First-principles data

Ta14HgGa3SnC10 [P3m1] was studied in r2SCAN, where its weighted surface energy of the Wulff shape equals 1.02 J m-2, its largest {hkl} Wulff area fraction equals 68 %, its degree of flatness of the equilibrium particle shape equals 3.8, its elongation of the crystal's equilibrium form equals 1, its sphericity of the equilibrium crystal shape equals 0.66 and its formation energy of a 5 nm nanoparticle equals -0.439 eV/atom. Within r2SCANh, Ca8PtGe15O40 [P2] is found to have a formation energy of -2.2 eV/atom. Within r2SCAN, Ir2AgP2Cl [P4/nmm] is found to have a Young's modulus (Y) of 65 GPa. Within r2SCAN, LaPrHo2Sb2Se2 [I4/mmm] is found to have a mean atomic volume of 29 A^3/atom. Within r2SCAN, Ti6Fe5In2 [R-3m] is found to have a modulus of rigidity (G) of 45 GPa and a Young's modulus (Y) of 120 GPa. Cs3Ta18W12Sn2Sb4 [C2/m] was studied in r2SCAN+rVV10, where its elongation of the crystal's equilibrium form equals 1.11, its degree of flatness of the equilibrium particle shape equals 10.97, its largest {hkl} Wulff area fraction equals 86 %, its weighted surface energy of the Wulff shape equals 0.44 J m-2 and its sphericity of the equilibrium crystal shape equals 0.40. the (101) Ni2GaSi3 surface [P-4m2] (non-spin-polarized) was studied in r2SCAN, where its E_surf equals 1.3 J m-2. LiCo15(TeO3)8F16 [P1] was studied in r2SCANh, where its electronic band gap (r2SCANh hybrid meta-GGA) equals 0.85 eV. Y2HfTa2Ge4 [P2_1/c] was studied in r2SCAN, where its modulus of rigidity (G) equals 87 GPa and its Young's modulus (Y) equals 214 GPa. IrPt3Si2 [Pmmm] was studied in r2SCAN, where its magnetic moment equals 0.0 Bohr magnetons per atom. Within r2SCAN, the (001) surface of Ni16Pt16Ge6Si24BAs [P1] is found to have an adsorption energy of intact H2O (r²SCAN) of -0.62 eV. As measured, NiSi2 (Fm-3m) has a volume of 13.17 Å³/atom (diffraction). NiSi2 [Fm-3m] was studied in r2SCAN, where its mean atomic volume equals 13 A^3/atom. Within r2SCAN+rVV10, Yb4Mg2Sb2S3 [P-3m1] is found to have a modulus of rigidity (G) of 39 GPa and a Young's modulus (Y) of 94 GPa. GaMoTe3 [P3] was studied in r2SCAN+D4, where its formation energy equals -0.3 eV/atom. Within r2SCAN, neutral V(O) in Cd2HfSiO6 [P2_1/c] is found to have a total magnetic moment change ΔM upon vacancy formation of 0.00 μB. Within r2SCAN, Hf12Ti35Si [Amm2] is found to have a mass per unit volume of 7.22 g/cm3, a cohesive energy of 5.10 eV/atom and a DOS(EF) of 0.872 per eV per atom.